Computed values

PBE predicts that the neutral N vacancy (VN) (site 2 of 4) in monoclinic GeN4SiZn2 (Pc, No. 7) (32-atom supercell, referenced to the pure elements) has a defect formation enthalpy ΔHf of 3.71 eV.
LDA gives a (1 1 0) slab of white tin (elemental tin) (8.2 Å slab) (remark: doubtful: the k-mesh, or the interpolation on it, may be too coarse) an electronic density of states near the Fermi level (within about 0.2 eV) of 0.657 states/eV per atom.
PBEsol predicts that a (111) film of copper (Cu) (approximately 10 Å thick, with Au on the outermost Cu sites) has an average nearest-neighbor distance ⟨dNN⟩ of 2.514 Å, a vertical distance between the top and bottom atoms of 8.943 Å and a shortest interatomic distance between a substituted site and the remainder of the film of 2.831 Å.
HSEsol predicts that the trigonal GeSi2(11-20) surface (P3m1, No. 156) (5.8 Å layer with hydrogen surface passivation) has a computed smallest direct gap of 2.125 eV.
PET-OMat-S+D3(BJ) (machine-learned potential) gives a sheet of rhombohedral CdPSe3 (R-3, No. 148) (layer number N = 1) a cleavage energy Ecl of 0.30 J/m^2.
revTPSS predicts that a (1 1 0) slab of cubic stannic sulfide (SnS2) (Pa-3, No. 205) (9.0 Å slab) has an E_vac − EF of 5.39 eV. Measurements on SnS2 (phase not stated) find a work function of 4.81 eV (single crystal, 300 K, slight surface contamination, photoemission).
SevenNet-0 (machine-learned potential) gives triclinic Ga2InO6Sc (P1, No. 1) a VRH shear modulus G of 33.53 GPa, a Young's modulus (Voigt–Reuss–Hill average) of 92.62 GPa and a maximum phonon frequency at Γ (simulation cell) of 692.6 1/cm.
r2SCAN predicts that the dhcp cobalt metal(10-10) surface (P63/mmc, No. 194) (6.5 Å slab) has a total magnetic moment per atom of 1.81 μB per atom.
GFN1-xTB (tight binding) predicts that trigonal Pt5S2Se8 (P-3m1, No. 164) has an electronic density of states near the Fermi level (within about 0.4 eV) of 0.334 states/eV per atom.
PBE gives a neutral Cu antisite on the S site (CuS) (next to 1 Li and 3 Zr) in tetragonal CuLiS8Zr4 (I-4m2, No. 119) (28 atoms per supercell) an electronic density of states near the Fermi level (within about 0.4 eV) of 0.430 states/eV per atom.
PBE gives hexagonal PbSe3V (P63/mmc, No. 194) a total magnetic moment per atom of 0.12 μB per atom.
PBEsol gives the (100) surface of SnSiO4 (P-421m) (8.9 Å film) an E_vac − E_VBM of 7.43 eV.
PBE predicts that a neutral C interstitial (C(i)) in rhombohedral C3GeSn4 (R3m, No. 160) (32 atoms per supercell) has an electronic density of states near the Fermi level (within about 0.4 eV) of 0.179 states/eV per atom.
LDA gives a sheet of rhombohedral GaInSeTe (R3m, No. 160) (2L) (remark: doubtful) an E_vac − E_VBM of 5.05 eV.
PBEsol gives the neutral O vacancy (VO) (next to 1 Ga and 3 Zn) in rhombohedral indium gallium zinc oxide (InGaZnO4) (R3m, No. 160) (28-atom supercell, referenced to the pure elements) a defect formation enthalpy ΔHf of 4.35 eV.
PBEsol predicts that the hexagonal GeSiTi2(0 1 0) surface (P-6m2, No. 187) (5.2 Å slab) has an average nearest-neighbor distance ⟨dNN⟩ of 2.509 Å, a distance between the top and bottom atomic planes of the slab of 3.931 Å and a minimum distance between any two atoms of 2.493 Å.
PBE gives an As-on-C substitution (AsC) (site 6 of 8) in trigonal C2SiTi (P3m1, No. 156) (1 in every 24 substituted) a computed widest DOS gap near the Fermi level EF of 1.003 eV and a computed energy gap between occupied and unoccupied states of 0.000 eV.
HSE06 gives α-lithium aluminium oxide a computed bandgap energy of 8.33 eV.
LDA predicts that Se substituting for B in Co2B (I4/mcm) (1 in 8) has an electronic density of states near the Fermi level (within about 0.4 eV) of 1.118 states/eV per atom, a spin polarization near EF of -45.88 %, a total spin moment ms of the cell of 13.5 Bohr magnetons and a highest spin moment of any atom of 0.978 Bohr magnetons.
LDA gives delta-molybdenum mononitride (P63mc, No. 186) an electronic density of states near the Fermi level (within about 0.4 eV) of 0.395 states/eV per atom.
PBE0@PBE predicts that the (001) surface of SnGeO4 (P-421m) (18.3 Å film) has a computed bandgap energy of 2.53 eV.
HSE06 gives the (110) surface of NbN (I41md) (7.1 Å film) an E_vac − E_VBM of 2.97 eV.
PET-OMat-S (machine-learned potential) predicts that the delta-Al3Ni2(0001) surface (P-3m1, No. 164) (4.9 Å slab) has a surface energy of 1.58 J/m^2.
PBE gives tetragonal Cu2Te2Tl (I4/mmm, No. 139) a lattice parameter along the a axis of 4.028 Å, a c-axis lattice parameter of 15.65 Å, a mass per unit volume of 7.673 g/cc, an average nearest-neighbor distance ⟨dNN⟩ of 2.832 Å and a minimum distance between any two atoms of 2.639 Å. In experiments on it, c = 15.21 Å (single crystal, single-crystal X-ray diffraction).
PBE predicts that a P-on-S substitution (PS) (next to 1 Mo and 2 Ta) in a sheet of MoS4Ta (with 12.5% phosphorus) has an electronic density of states near the Fermi level (within about 0.4 eV) of 0.556 states/eV per atom.
PBEsol predicts that the phenacite-type trigermanium tetranitride(0001) surface (7.7 Å slab) has a surface energy of 2.16 J/m^2.
PBE gives a (001) film of lanthanum carbide (LaC2) (≈13-Å-thick layer) an electronic density of states near the Fermi level (within about 0.2 eV) of 0.348 states/eV per atom.
r2SCAN predicts that the neutral Al vacancy (VAl) (site 5 of 5) in trigonal Al10MoW (P312, No. 149) (36-atom supercell, referenced to the pure elements) has a defect formation enthalpy ΔHf of 2.21 eV.
PBEsol+U gives the trigonal SeTeZn2(11-20) surface (P3m1, No. 156) (4.1 Å slab) a computed smallest direct gap of 2.898 eV. In the lab, bulk ZnSe0.5Te0.5 (alloy, F-43m) shows a band gap of 2.12 eV.
PBE predicts that the neutral Mo vacancy (VMo) (site 1 of 2) in hexagonal Mo3N4Ti (P-6m2, No. 187) (biaxially strained by +1.5% in the (0001) plane, supercell of 32 atoms, pure-element chemical potentials) has a defect formation enthalpy ΔHf of 2.07 eV.
PBE gives orthorhombic nickel disulphide (NiS2) (Pnma, No. 62) a volume per atom of 15.5 A^3/atom. Experiment gives NiS2 (Pa-3) a volume of 15.24 Å³/atom (135 K, diffraction).
HSE06@PBE predicts that the beta-trisilicon tetranitride(0001) surface (7.3 Å slab) has an E_vac − E_CBM of 3.40 eV. In the lab, Si3N4 (amorphous) shows an electron affinity of 2.1 eV.